Simulation summary

## selenium (Se) (R3̄m, no. 166), under 4 GPa
vdW-DF2 results
average volume per atom: 26.6 Å³ per atom
experimental value: Se (P21/c) at ambient pressure: volume 29.25 Å³/atom (150 K, diffraction)

## MgHgZn₃Se₅ (Imm2, no. 44)
DFT (PBEsol) results
average volume per atom: 24.4 Å³ per atom

## InScZnO4 (R3m)
PET-OMAD-S (machine-learned potential) results
average volume per atom: 12.5 Å³ per atom

## ordered In₀.₂Ga₀.₈N (Cm, no. 8)
GFN1-xTB (tight binding) results
average volume per atom: 13.6 Å³ per atom

## IrNi₇ (Fm3̄m, no. 225)
OFR2 results
average volume per atom: 11.0 Å³ per atom

## C₅N₄ (R3c, no. 161), under 1 GPa
PBEsol+D3(BJ) results
average volume per atom: 12.5 Å³ per atom

## Mg₂Ni (I4/mcm, no. 140)
DFT (PBEsol) results
average volume per atom: 16.7 Å³ per atom
experimental value: Mg2Ni (P6222): volume 17.17 Å³/atom (diffraction)

## InGaAl₈As₄P₆ (Pm, no. 6)
HSE06 hybrid DFT results
average volume per atom: 21.9 Å³ per atom

## CaPdSn₂ (Cmcm, no. 63), under 2 GPa
r2SCAN meta-GGA results
average volume per atom: 22.6 Å³ per atom

## CsPH (P1)
AM05 results
average volume per atom: 32.9 Å³ per atom

## NiAg₄Al₅ (P3m1, no. 156), biaxially strained by -1% in the (0001) plane
r2SCAN meta-GGA results
average volume per atom: 15.4 Å³ per atom

## BaSrIn₄O₈ (Pm, no. 6), under 8 GPa
r2SCAN meta-GGA results
average volume per atom: 14.4 Å³ per atom

## La₄FeAg₂ (C2/m, no. 12), under 6 GPa
HSEsol+SOC results
average volume per atom: 23.3 Å³ per atom

## Pd₄Cu₃Sn₂ (C2/m, no. 12)
HSE06 hybrid DFT results
average volume per atom: 15.1 Å³ per atom

## Ta₂WN₃ (P3, no. 143)
PET-OMAD-S (machine-learned potential) results
average volume per atom: 11.0 Å³ per atom

## Hf₃GaN₂ (Immm, no. 71)
PET-OMAD-S (machine-learned potential) results
average volume per atom: 14.1 Å³ per atom

## Ti₃VB₄ (Cm, no. 8), +0.75% uniaxial deformation along [100]
DFT (PBEsol) results
average volume per atom: 10.0 Å³ per atom

## CaZnSi (P6₃/mmc, no. 194), biaxially strained by -1.5% in the (0001) plane
PET-OMAD-S (machine-learned potential) results
average volume per atom: 20.1 Å³ per atom

## Y₃AgPd₂Si₂Ge (Amm2, no. 38), +1% uniaxial deformation along [100]
DFT (PBEsol) results
average volume per atom: 18.8 Å³ per atom

## Ni₂CdZnSe₄ (I4̄2m, no. 121)
PET-OMat-S (machine-learned potential) results
average volume per atom: 22.5 Å³ per atom

## Ru2CoSi (F-43m)
DFT (PBEsol) results
average volume per atom: 12.5 Å³ per atom

## Rh₄Ni₃PtGe₄ (P4̄3m, no. 215), under 9 GPa
r2SCAN+SOC results
average volume per atom: 14.1 Å³ per atom

## chalcopyrite cadmium tin arsenide, biaxially strained by +1.5% in the (001) plane
mBEEF results
average volume per atom: 28.9 Å³ per atom

## TiP-type HfAs (P6₃/mmc, no. 194)
DFT-LDA results
average volume per atom: 18.9 Å³ per atom